## S2 Se1 Sn4 Te1 (space group Pm, monoclinic)
rev-vdW-DF2 results
density: 5.607 g/cm^3
mean nearest-neighbour distance: 2.728 Å
lattice parameter a: 4.566 Å
b: 4.168 Å
lattice parameter c: 23.21 Å
conventional unit cell angle β: 90.50 degrees

## dolomite-type MgCdC2O6 (space group R-3)
GGA-PBEsol results
density: 4.150 g/cm^3
mean nearest-neighbour distance: 1.471 Å
lattice parameter a: 4.794 Å
lattice parameter c: 15.48 Å
Mg-site bond length averaged over the 6 nearest neighbours: 2.086 Å
experimental value: a = 4.777, c = 15.641 Å (diffraction)

## CsCl-type PdAl
GGA-PBEsol results
density: 7.832 g/cm^3
mean nearest-neighbour distance: 2.639 Å
lattice parameter a: 3.047 Å
Pd-site bond length averaged over the 8 nearest neighbours: 2.639 Å
experimental value: density = 7.812 g/cm³ (cubic, phase stable above 1128 K, X-ray), a = 3.046 Å (CsCl type (B2), high-temperature form, X-ray diffraction)

## A15 Cr$_{3}$Ge, (001)-plane biaxial strain: +2%
GGA-PBE results
density: 7.660 g/cm^3
mean nearest-neighbour distance: 2.367 Å
d$_{min}$(Cr–first shell): 2.266 Å
distance from Cr to its farthest first-shell neighbor: 2.852 Å
ε$_{zz}$ (z normal to the (001) plane): -1.150 %
experimental value: unstrained Cr3Ge (cubic, Pm-3n): density = 7.28 g/cm³

## MoP (space group P63/mmc), started as wurtzite
GGA-PBEsol results
density: 6.091 g/cm^3
mean nearest-neighbour distance: 2.340 Å
lattice parameter a: 4.053 Å
lattice parameter c: 4.866 Å
closest interatomic contact involving molybdenum: 2.340 Å
experimental value: MoP (P-6m2): density = 7.5 g/cm³

## Mo1 Nb1 S2 Se2 (space group P3m1, trigonal)
PBE+D3(BJ) results
density: 5.958 g/cm^3
mean nearest-neighbour distance: 2.475 Å
lattice parameter a: 3.286 Å
lattice parameter c: 12.25 Å
Nb-site bond length averaged over the 6 nearest neighbours: 2.514 Å

## ordered Ta$_{0.5}$Nb$_{0.5}$P (space group P$\bar{6}$, hexagonal)
GGA-PBEsol results
density: 7.946 g/cm^3
mean nearest-neighbour distance: 2.418 Å
lattice parameter a: 6.143 Å
lattice parameter c: 6.442 Å
P-site bond length averaged over the 5 nearest neighbours: 2.471 Å

## La1 Li2 Pb1 (space group Fm$\bar{3}$m, cubic)
GGA-PBE results
density: 6.594 g/cm^3
mean nearest-neighbour distance: 3.088 Å
lattice parameter a: 7.131 Å
La-site bond length averaged over the 8 nearest neighbours: 3.088 Å

## Hf1 Mn2 O9 Sr3 (space group P4/mmm, tetragonal)
r2SCAN meta-GGA results
remark: not the ground state
density: 6.371 g/cm^3
mean nearest-neighbour distance: 2.080 Å
lattice parameter a: 3.948 Å
lattice parameter c: 11.63 Å
Mn-site bond length averaged over the 6 nearest neighbours: 1.937 Å

## normal spinel MgGa$_{2}$O$_{4}$, (001)-plane biaxial strain: +1.5%
DFT-LDA results
density: 5.262 g/cm^3
mean nearest-neighbour distance: 1.966 Å
d$_{min}$(Mg–first shell): 1.964 Å
distance from Mg to its farthest first-shell neighbor: 1.964 Å
ε$_{zz}$ (z normal to the (001) plane): -1.821 %
experimental value: unstrained MgGa2O4 (spinel, Fd-3m): density = 5.298 g/cm³ (X-ray density)

## Br1 I5 Rb2 Si1 (space group I4mm, tetragonal)
GGA-PBEsol results
density: 4.474 g/cm^3
mean nearest-neighbour distance: 2.878 Å
lattice parameter a: 7.891 Å
lattice parameter c: 10.89 Å
Rb-site bond length averaged over the 12 nearest neighbours: 3.917 Å

## body-centered tetragonal Sn (space group I4/mmm, tetragonal)
r2SCAN meta-GGA results
density: 7.239 g/cm^3
mean nearest-neighbour distance: 3.318 Å
lattice parameter a: 3.528 Å
lattice parameter c: 4.377 Å
Sn-site bond length averaged over the 12 nearest neighbours: 3.388 Å
experimental value: a = 3.182, c = 5.831 Å (diffraction); Sn (white tin, I41/amd): density = 7.3 g/cm³ (293 K)

## Hf2Si4CGe5 (space group P3m1)
GGA-PBE results
density: 6.292 g/cm^3
mean nearest-neighbour distance: 2.343 Å
lattice parameter a: 3.275 Å
lattice parameter c: 24.00 Å
Hf-site bond length averaged over the 4 nearest neighbours: 2.814 Å

## Mn1 O4 W1 (space group Cmmm, orthorhombic), AFM, alternating (110) planes
GGA-PBEsol results
density: 7.882 g/cm^3
mean nearest-neighbour distance: 1.946 Å
experimental value: Mn1 O4 W1 (huebnerite, P2/c): density = 7 g/cm³

## Br1 Cs1 I2 Pb1 (space group Pmmm, orthorhombic), initially P21/m
GGA-PBEsol results
density: 5.110 g/cm^3
mean nearest-neighbour distance: 3.277 Å
lattice parameter a: 4.538 Å
b: 5.821 Å
lattice parameter c: 8.290 Å
closest interatomic contact involving lead: 2.910 Å

## MoNbCN (space group P4/mmm)
GGA-PBE results
density: 8.332 g/cm^3
mean nearest-neighbour distance: 2.178 Å
lattice parameter a: 3.135 Å
lattice parameter c: 4.356 Å
Mo-site bond length averaged over the 6 nearest neighbours: 2.204 Å